compound, space group, system, method, remark, result, experimental value
C49 ZrSi₂, -, -, DFT (LDA), -, density of states within about 0.2 eV of the Fermi level 0.231 states/eV per atom, -
Li3PSe4, I-42m, -, PBE+D3(BJ), -, calculated band gap 1.9 eV, -
ordered Ga₀.₈Al₀.₂P, Imm2, -, PBE+D3, -, volume 21 Å³/atom, -
CdAs₂O₆, P3̄1m, "neutral vacancy on the As sublattice, 27-atom cell", r2SCAN+rVV10, -, net spin moment of the cell 5 μB; largest spin moment on one atom 0.614 μB, -
ZrSn₂Se₆, C2/m, "isolated sheet, 1 layer", HSE03, -, electron affinity 5.5 eV, -
β-Ga₂O₃(100) surface, -, 6.1 Å film, PBE0@PBE, -, calculated band gap 4.5 eV, "bulk Ga2O3 (β, C2/m): optical gap = 4.7 eV (single crystal, (100) face, UV transmission)"
ordered Sn₀.₂₅Ge₀.₃₇₅Si₀.₃₇₅, P3m1, "Ge-site As (site 3 of 3), 1 in 12", PET-OMat-S (machine-learned potential), -, substitution energy -0.1 eV, -
LaB12, Fm-3m, -, DFT-PBE, -, density of states within about 0.4 eV of the Fermi level 0.086 states/eV per atom, -
1T-PtTe₂, -, -, DFT (LDA), -, density of states within about 0.2 eV of the Fermi level 0.408 states/eV per atom, -
Ge3Si3N8, Imm2, "Al substituting for Si (6-fold site), 1 in 6", DFT-PBEsol, "doubtful: the moment doesn't fit the electron count, so bands are partly filled on this k-mesh", net spin moment of the cell 0.892 μB; largest spin moment on one atom 0.067 μB, -
CuAl6, C2/m, "(100) surface, 11.2 Å film", DFT-PBE, -, work function 4.2 eV, -
Y₈Cl₇F, -, isolated sheet, SevenNet-0 (machine-learned potential), -, energy of formation -1.7 eV/atom, -
D019 Ti₃Sn(0001) surface, -, 9.4 Å film, DFT-PBE, doubtful: it includes the strain energy of another functional's geometry, surface energy 1.5 J/m2, -
Ru₅Pt, Pmmn, -, SevenNet-0 (machine-learned potential), -, energy of formation 0.0 eV/atom, -
WSiGe, P3212, "(0001) surface, 8.9 Å film", SevenNet-l3i5 (machine-learned potential), -, surface energy 1.2 J/m2, -
SiO₂, -, "(001)-oriented film, about 9 Å thick, with Se for the outermost O", DFT-PBE, -, mean distance to the nearest neighbour 1.697 Å; height between the outermost atoms 9.935 Å; distance from a replaced site to the nearest atom of the rest of the film 2.085 Å, -
ordered As₂S₁.₅Se₁.₅, Cm, "isolated sheet, 1 layer", PBEsol+D3(BJ), doubtful: it includes the strain energy of another functional's geometry, energy of formation 0.0 eV/atom, -
VNbN2, Cmc21, "(110) surface, 7.9 Å film", PET-OMat-S (machine-learned potential), -, surface energy 2.6 J/m2, -
CuCrO₂, C2/m, -, DFT-PBEsol, -, largest spin moment on one atom 2.261 μB, "CuCrO2 (R-3m): ordered moment = 2.8 μB (for Cr, give or take 0.2, the largest moment of an elliptical helix, at 5 K, by neutron diffraction, on a single crystal)"
SnSi3Ge4, P3m1, "neutral Ge vacancy (site 4 of 4), 32-atom cell, from the pure elements", AM05, doubtful: it includes the strain energy of another functional's geometry, defect formation energy 3.2 eV, -
Cu, Fm-3m, -, DFT (r2SCAN), -, volume 11 Å³/atom, volume = 11.58 Å³/atom (diffraction)
4H-Ge, P6₃/mmc, "substitutional In (site 1 of 2), 1 in 32", DFT-PBEsol, doubtful, substitution energy 0.7 eV, -
ZnSiN₂(112̄0) surface, R3m, 7.6 Å film, HSE06@PBE, -, ionization energy 6.4 eV, -
2H-SnS₂, -, -, PBE+D3(BJ), -, volume 23 Å³/atom, -
In2Ga3As5, R3m, "(11-20) surface, 8.2 Å film", DFT-PBEsol, -, surface energy 0.6 J/m2, -
2H-SiC, P6₃mc, "C-site N, 1 in 24", TPSS, doubtful, net spin moment of the cell 0.223 μB; largest spin moment on one atom 0.002 μB, -
Ga₂AlSbAs₂(100) surface, Imm2, 8.3 Å film, revTPSS, -, calculated band gap 0.7 eV, -
Ag₂Cd(110) surface, Immm, 9.8 Å film, optB88-vdW, -, surface energy 0.9 J/m2, -
CaBi₂(001) surface, Cmcm, 6.8 Å film, PET-OMat-S (machine-learned potential), -, surface energy 0.5 J/m2, -
TaNbAsP, Imm2, "As-site Ge, 1 in 9", DFT-PBEsol, -, substitution energy 1.0 eV, -
Ni2Al5, C2/m, -, PET-OMat-S (machine-learned potential), -, volume 14 Å³/atom, -
Sn₅SiGe₆, P31m, "neutral vacancy on the Ge sublattice (site 1 of 3), 36-atom cell, from the pure elements", DFT-PBEsol, -, defect formation energy 1.9 eV, -